Computed values

1. Cu2ZnPbS4 in Ama2: hybrid DFT (HSE06) calculated band gap 0.00 eV
2. HfCoGe in Pnma, +2.4% biaxial strain in the (001) plane, other dimensions held: DFT (r2SCAN) calculated band gap 0.00 eV
3. cyclododecasulfur (sulphur), +3% isotropic strain within the (001) plane: evGW0@r²SCAN calculated band gap 4.02 eV [observed: unstrained S (Fddd): band gap 2.65 eV (direct)]
4. tetragonal Al4P3Bi in I-42m, #121: DFT (LDA) calculated band gap 0.70 eV
5. triclinic C3H6Cl6Si3 in P-1, #2: HSE06+D3(BJ) calculated band gap 6.65 eV
6. coronene (C24H12), 3 GPa: HSE06+D3(BJ) calculated band gap 2.75 eV [observed: C24H12 (P21/c): optical gap 2.8 eV (film, 100 nm, electron energy-loss spectroscopy)]
7. orthorhombic ZrPdSi in Pnma, #62: HISS calculated band gap 0.00 eV
8. P4S9 in P21/c, -1% uniaxial strain along [100]: r²SCAN+D3(BJ) calculated band gap 2.81 eV
9. orthorhombic Zr4In2AlGa in Cmmm, #65: r²SCAN+D3(BJ) calculated band gap 0.00 eV
10. cubic Ba4Te3S in Pm-3m, #221: DFT (r2SCAN) (remark: doubtful) calculated band gap 2.08 eV
11. Mo3WO12 in Cm, +3% biaxial strain in the (001) plane: GW (G₀W₀@HSE06) calculated band gap 4.08 eV
12. C2H6Zn in P21/c: HSE06+D3(BJ) calculated band gap 5.52 eV
13. tetragonal CuScOTe in P4/nmm, #129: MN12-SX calculated band gap 1.38 eV
14. rhombohedral InGa6N4As3 in R3m, #160, +0.5% isotropic strain within the (0001) plane: rev-vdW-DF2 calculated band gap 0.00 eV
15. trigonal Ga2Bi2Se5 in P-3m1, #164: HSEsol calculated band gap 0.00 eV
16. monoclinic CsHAs2MoO9 in P2_1/c, #14: hybrid DFT (HSE06) calculated band gap 5.00 eV
17. monoclinic Pb2YNbO6 in C2/m, #12: DFT (r2SCAN) calculated band gap 2.48 eV
18. Rb2SrSn2S4 in C2/m, +2% biaxial strain in the (001) plane, other dimensions held: DFT (r2SCAN) calculated band gap 1.14 eV
19. triclinic C14H12O8S4 in P-1, #2, 4.5 GPa: r²SCAN+D3(BJ) calculated band gap 0.82 eV
20. orthorhombic TaW5Re in Fmm2, #42: hybrid DFT (HSE06) calculated band gap 0.00 eV
21. tetragonal HgSc2Zr in P4/mmm, #123, cell parameters taken from MgSc2Zr: hybrid DFT (HSE06) calculated band gap 0.00 eV
22. orthorhombic zirconium trisulfide in Cmcm, #63, ε_[001] = +1%, uniaxial: HSE06+D3 calculated band gap 1.94 eV [observed: unstrained ZrS3 (ZrSe3 type, P21/m): optical gap 2.08 eV (single crystal, indirect exciton gap, E perpendicular to b, optical absorption)]
23. tetragonal TiPd in P4/nmm, #129, cell parameters taken from TiAu: WC calculated band gap 0.00 eV
24. In4TeS3 in P21: TASK calculated band gap 1.96 eV
25. orthorhombic CBrN in Pmmn, #59, +1.6% isotropic strain within the (010) plane: HSE06+D3 calculated band gap 6.49 eV
26. monoclinic NaNCO in Pm, #6: hybrid DFT (HSE06) calculated band gap 5.83 eV
27. tetragonal FeCu3 in I4/mmm, #139, cell parameters taken from FeIr3: hybrid DFT (HSE06) calculated band gap 0.00 eV
28. tetragonal CdZnS2 in P-4m2, #115, +1.6% isotropic strain within the (110) plane: HSE06@PBE calculated band gap 2.38 eV
29. rhombohedral aluminium carbide, [1-100]–[11-20] shear strain: +3.6%: hybrid DFT (HSE06) calculated band gap 1.87 eV [observed: unstrained Al4C3 (R-3m): band gap 3.0 eV (approximate value)]
30. monoclinic B6P5As in Cm, #8, [001]–[010] shear strain: +1.12%: mBJ calculated band gap 1.82 eV
31. YTi3N4 in P63/mmc: HSE12s calculated band gap 0.00 eV
32. triclinic C18H4Cl4N4S4 in P-1, #2, 0.5 GPa: DD-r²SCANH (remark: doubtful: the k-mesh, or the interpolation on it, may be too coarse) calculated band gap 2.30 eV